At the r2SCAN level, cubic NiCoMnGe (F-43m) shows a total magnetic moment per atom of 1.49 μ_B/atom. Experiment gives NiCoMnGe (alloy, Fm-3m) a saturation moment per atom of 1.025 μB (5 K, magnetisation isotherm to 50 kOe).

At the r2SCAN+rVV10 level, orthorhombic MoO2Cl2 (Fmm2) shows a total magnetic moment per atom of 0.00 μ_B/atom.

According to r2SCAN, tetragonal NiLaGe3 (I4mm) has a total magnetic moment per atom of 0.00 μ_B/atom.

According to r2SCAN+rVV10, tetragonal NiNdB (P4/nmm) (remark: 4f moments left out; the magnetic order is undecided) has a total magnetic moment per atom of 0.00 μ_B/atom.